{"compound": "CaNiV2O7", "space_group": "Pmmn", "method": "PBE+U", "ΔEf [eV/atom]": -2.22}
{"compound": "LiInF4", "space_group": "R-3m", "method": "DFT-PBE", "calculated smallest valence-to-conduction band gap at the same k-point [eV]": 4.093}
{"compound": "IrCoNi2Si4", "space_group": "Pm", "system": "biaxially strained by -1.5% in the (001) plane", "method": "DFT-PBEsol", "density of states within about 0.2 eV of the Fermi energy [states/eV per atom]": 0.348, "ΔE vs. the undeformed cell [meV/atom]": 6.108, "mean in-plane stress σ∥ (positive = tensile) [GPa]": -5.195}
{"compound": "PtSnS", "space_group": "P213", "system": "strained +2.25% in shear between [110] and [001]", "method": "CHGNet 0.3.0 (machine-learned potential)", "ΔE vs. the undeformed cell [meV/atom]": -0.668, "stress in shear [GPa]": -0.074}
{"compound": "HfTaSi", "space_group": "Pnma", "method": "PW91", "remark": "doubtful: it includes the strain energy of another functional's geometry", "ΔEf [eV/atom]": -0.66}
{"compound": "AuAg2Sn", "space_group": "Amm2", "method": "MACE-MPA-0 (machine-learned potential)", "lowest ω_opt(Γ) (< 0 if imaginary) [cm-1]": 35.28}
{"compound": "V5GeSi2", "space_group": "I4/mcm", "method": "DFT-PBE", "maximum site-projected spin moment [μB]": 0.000}
{"compound": "ordered In0.75Ga0.25P", "space_group": "Pmm2", "system": "biaxially strained by +1.5% in the (001) plane", "method": "DFT-r2SCAN", "directional harmonic mean hole mass ⟨1/mh*⟩⁻¹ [mₑ]": 0.190}
{"compound": "ordered Li2ZnSi0.5Ge0.5O4", "space_group": "Pm", "method": "DFT-PBEsol", "density [g/cm3]": 3.861, "mean NN distance [angstrom]": 1.798, "a [angstrom]": 4.988, "unit-cell parameter b [angstrom]": 6.140, "cell parameter along the c axis [angstrom]": 5.438, "conventional-cell β [degrees]": 90.07}
{"compound": "TiW3", "space_group": "C2/m", "system": "uniaxial strain ε = -2% along [010]", "method": "DFT-r2SCAN", "average volume per atom [A^3/atom]": 15.8}
{"compound": "BiSbTe3", "system": "ultrathin sheet", "method": "DFT-PBEsol", "electron affinity χ [eV]": 4.40}
{"compound": "VSSe", "system": "ultrathin sheet, constrained to the MoSSe lattice", "method": "DFT-PBE", "density of states within about 0.2 eV of the Fermi energy [states/eV per atom]": 0.389, "spin polarization near EF [%]": -10.24, "maximum site-projected spin moment [μB]": 0.724}
{"compound": "Mn6PtNiN2", "space_group": "P4/mmm", "system": "biaxially strained by -2.4% in the (001) plane", "method": "DFT (LDA)", "average volume per atom [A^3/atom]": 9.5}
{"compound": "Ga2AlAs3", "space_group": "Imm2", "system": "uniaxial strain ε = -0.8% along [010]", "method": "GLLB-SC", "calculated E_gap [eV]": 1.34}
{"compound": "wurtzite cadmium telluride", "space_group": "P63mc", "method": "DFT-PBEsol", "G_Hill [GPa]": 14.12, "Hill-averaged Young's modulus [GPa]": 38.08, "elastic constant C11 [GPa]": 61.88, "elastic constant C12 [GPa]": 34.69, "elastic constant C13 [GPa]": 28.17, "lab value": "CdTe (F-43m): shear modulus = 14.2 GPa; CdTe (zincblende, F-43m): Young's modulus = 37 GPa"}
{"compound": "SiSn", "space_group": "P3m1", "system": "-1% biaxial strain in the (0001) plane", "method": "DFT-PBE", "remark": "doubtful: the gap is so narrow that the bands may be inverted", "CBM effective mass [mₑ]": 0.16}
{"compound": "IrCoSi2", "space_group": "P21", "method": "DFT-PBEsol", "density [g/cm3]": 10.63, "mean NN distance [angstrom]": 2.356, "a [angstrom]": 4.562, "unit-cell parameter b [angstrom]": 4.595, "cell parameter along the c axis [angstrom]": 4.579, "conventional-cell β [degrees]": 90.06}
{"compound": "ordered Ta0.5Nb0.5HfGe2", "space_group": "Pmmm", "system": "biaxially strained by +2.4% in the (001) plane", "method": "PET-MAD-S 1.6 (machine-learned potential)", "average volume per atom [A^3/atom]": 18.0}
{"compound": "Fe3Co2", "space_group": "Fmmm", "system": "+0.75% biaxial strain in the (001) plane", "method": "PET-OMat-S (machine-learned potential)", "average volume per atom [A^3/atom]": 11.5}
{"compound": "copper gallium oxide", "space_group": "P4mm", "method": "LDA (VWN)", "density of states within about 0.2 eV of the Fermi energy [states/eV per atom]": 0.344, "Fermi velocity averaged over the Fermi surface [10⁵ m/s]": 5.304}
{"compound": "cesium niobate", "space_group": "R3m", "method": "HSE06@PBE", "calculated smallest valence-to-conduction band gap at the same k-point [eV]": 5.579}
{"compound": "ZrNbF6", "space_group": "Fm-3m", "system": "biaxially strained by +1% in the (111) plane", "method": "WC", "density of states within about 0.2 eV of the Fermi energy [states/eV per atom]": 1.062}
{"compound": "Si5CGe4", "space_group": "R3m", "system": "uniaxial strain ε = +1% along [0001]", "method": "DFT-PBEsol", "average volume per atom [A^3/atom]": 19.1}
{"compound": "germanium dioxide", "system": "ultrathin sheet", "method": "DFT-HSE06", "calculated smallest valence-to-conduction band gap at the same k-point [eV]": 4.985}
{"compound": "ordered In0.8Ga0.2As", "space_group": "Imm2", "system": "strained +0.75% in shear between [010] and [100]", "method": "DFT-r2SCAN", "remark": "doubtful: the gap is so narrow that the bands may be crossed or inverted", "calculated smallest valence-to-conduction band gap at the same k-point [eV]": 0.137, "lab value": "In0.8Ga0.2As (alloy, zinc blende, F-43m): band gap = 0.52 eV (film, 300 K, photoluminescence)"}
{"compound": "niobium arsenide", "space_group": "I41md", "method": "DFT (LDA)", "G_Hill [GPa]": 95.05, "Hill-averaged Young's modulus [GPa]": 243.6, "elastic constant C11 [GPa]": 304.3, "elastic constant C12 [GPa]": 164.6, "elastic constant C13 [GPa]": 124.2, "elastic constant C33 [GPa]": 252.7}
{"compound": "Ge2Bi2Te5", "space_group": "Cm", "method": "PET-MAD-S 1.6 (machine-learned potential)", "ΔEf [eV/atom]": -0.11, "lab value": "Ge2Bi2Te5 (P-3m1): formation enthalpy = -210 kJ/mol (powder, 298 K, EMF of concentration cells)"}
{"compound": "HgSiNP", "space_group": "P3m1", "system": "+1.5% axial strain along [11-20] at fixed cross-section", "method": "PET-OMat-S (machine-learned potential)", "remark": "without LO-TO splitting", "top zone-centre optical mode [cm-1]": 920}
{"compound": "YPb2TaO6", "space_group": "Amm2", "system": "uniaxial strain ε = +3% along [010]", "method": "PW91", "CBM effective mass [mₑ]": 0.44}
{"compound": "Sr2Mn2ZnAs3", "space_group": "I4mm", "method": "SevenNet-0 (machine-learned potential)", "remark": "not the ground state", "lowest ω_opt(Γ) (< 0 if imaginary) [cm-1]": -144.3}
{"compound": "GeSi2N4", "space_group": "Pm", "system": "biaxially strained by +1% in the (001) plane", "method": "DFT-PBE", "CBM effective mass [mₑ]": 0.39}
{"compound": "BaLaFe2O6", "space_group": "Fm-3m", "system": "-3% axial strain along [111] at fixed cross-section", "method": "WC", "calculated E_gap [eV]": 0.00}